non-SCC DFTB+LJ (tight binding) predicts that 3R-MoS2 (R3m) (+0.5% biaxial strain in the (0001) plane) has an effective mass of electrons of 0.87 m_0. Experimentally, MoS2 (P63/mmc) has an electron mass of 0.85 m_e (approximate, electron-doped surface layer, density of order 1e13 cm-2, ARPES).
PBE predicts that MgZn3Sn2Si2N8 (C2) (+1.2% [100] uniaxial strain) has an effective mass of electrons of 0.19 m_0.
PBE+SOC gives 2H delafossite InCuO2 (at a pressure of 3 GPa) a computed band gap Eg of 0.3 eV.
revPBE gives NbTaCSi (R3m) (in the HfTaCSi lattice) a DOS near EF (about ±0.2 eV) of 0.685 states/eV per atom and a mean Fermi velocity ⟨vF⟩ of 4.909 10⁵ m/s.
MACE-MPA-0 (machine-learned potential) predicts that CoPt (Pmma) has a minimum optical phonon frequency ω_min at the Γ point (imaginary modes negative) of 75.74 cm⁻¹.
PET-OMat-S (machine-learned potential) gives HfTiSi4 (Amm2) a V/N of 15 Å³ per atom.
PET-MAD-S 1.6 (machine-learned potential) gives InYAl2N4 (P3m1) a shear modulus (VRH average) of 42.09 GPa, a modulus of elasticity (Hill average) of 115.7 GPa, an elastic stiffness constant C11 of 242.5 GPa, an elastic stiffness constant C12 of 96.44 GPa, an elastic stiffness constant C13 of 103.6 GPa and an elastic stiffness constant C33 of 303.4 GPa.
PBEsol gives NiCu (P-6m2) (in the NiPt lattice) a c-axis resistivity scaling figure of merit (ρ0λ) of 14.06 10⁻¹⁶ Ω m².
PET-OMat-S (machine-learned potential) predicts that Ti2CN (R-3m) (+6.75% shear, axes [0001] and [11-20]) has a total energy per atom referenced to zero strain of 25.90 meV per atom and a shearing stress (τ) of 12.48 GPa.
PBEsol gives Ti2N (I41/amd) (in the Mo2N lattice) an average nearest-neighbor distance of 1.947 angstrom and an average nearest-neighbor distance at the 3-coordinate Ti site of 2.055 angstrom.
r²SCAN gives Ba3Sn2 (P43212) (+0.5% [001] uniaxial strain) an average lateral strain of -0.134 %.
HSE06 gives cubic CsPbBr3 (Pm-3m) (at a pressure of 1 GPa) a computed min. direct gap of 2.151 eV.
MACE-MPA-0 (machine-learned potential) predicts that CdSc2SnO6 (P-6m2) (at 3 GPa) has a V/N of 13 Å³ per atom.
PET-MAD-S 1.6 (machine-learned potential) gives Al5GaP6 (P31m) ((0001) in-plane biaxial strain of -1.6%) a V/N of 20 Å³ per atom.
PBEsol gives Ba2HfRuO6 (P4/mmm) ((001) in-plane biaxial strain of +0.8%) (remark: not the ground state) a net spin moment of 0.1 μ_B/atom.
PBEsol gives hexagonal Pd2Ge (P-62m) ((0001) in-plane biaxial strain of -1.5%) a lattice strain Δd/d0 of the (0001) planes of 2.799 %.
PBEsol predicts that LiCuBi2S6 (R3) has a V/N of 21 Å³ per atom.
r²SCAN gives In4PAs3 (Cm) a V/N of 28 Å³ per atom.
rigid-ion Morse (force field) gives rutile SnO2 ((110) in-plane biaxial strain of +1%) (remark: without LO-TO splitting) a highest optical phonon frequency at Γ of 841 cm⁻¹. In the lab, unstrained SnO2 (rutile, P42/mnm) shows a highest zone-centre phonon of 779.2 cm⁻¹ (powder, Raman).
PBEsol predicts that a 2D sheet of HfSeO (remark: doubtful) has an electron affinity of 2.6 eV.
PBE predicts that MgZnO2 (P3m1) (+1.2% [0001] uniaxial strain) has a computed band gap Eg of 1.7 eV. In experiments on MgZnO2 (alloy, P63mc), the band gap is 4.5 eV (film).
r2SCAN+D3(BJ) gives In2TeSe (R3m) a V/N of 32 Å³ per atom.
r²SCAN predicts that GeSi4C5 (P3m1) (in the SnSi4C5 lattice) has a computed min. direct gap of 3.453 eV.
RPBE gives alpha-Al a density of states at the Fermi energy of 0.417 states/eV per atom.
WC predicts that MnVAsSb (P3m1) (remark: doubtful: it includes the strain energy of another functional's geometry) has an E_f of -0.1 eV per atom.
AM05 predicts that Be2Zn3S3Se2 (R3m) (-2.25% biaxial strain in the (0001) plane) has a total energy per atom referenced to zero strain of 9.407 meV per atom and a direction-averaged in-plane stress σip (positive for tension) of -3.863 GPa.
PET-OMat-S (machine-learned potential) predicts that wurtzite AlSb (P63mc) (-1.5% [0001] uniaxial strain) has a minimum optical phonon frequency ω_min at the Γ point (imaginary modes negative) of 47.63 cm⁻¹.
MACE-MPA-0 (machine-learned potential) gives CuS (P42/mmc) (-0.5% [110] uniaxial strain) a total energy per atom referenced to zero strain of 0.027 meV per atom and a uniaxial stress σ (positive in tension) of -0.101 GPa.
HSE06 predicts that B2NP (P3m1) has a computed min. direct gap of 1.816 eV.
PBE predicts that Cs2Te (Fm-3m) (remark: without LO-TO splitting) has a highest optical phonon frequency at Γ of 67 cm⁻¹.
PBEsol gives InSrH3 (Pm-3m) (in the LiSrH3 lattice) a minimum optical phonon frequency ω_min at the Γ point (imaginary modes negative) of -307.8 cm⁻¹.
r²SCAN predicts that fcc Co (ISPIN = 1) has a V/N of 10 Å³ per atom. In the lab, Co (Fm-3m) shows a volume of 11.17 Å³/atom (diffraction).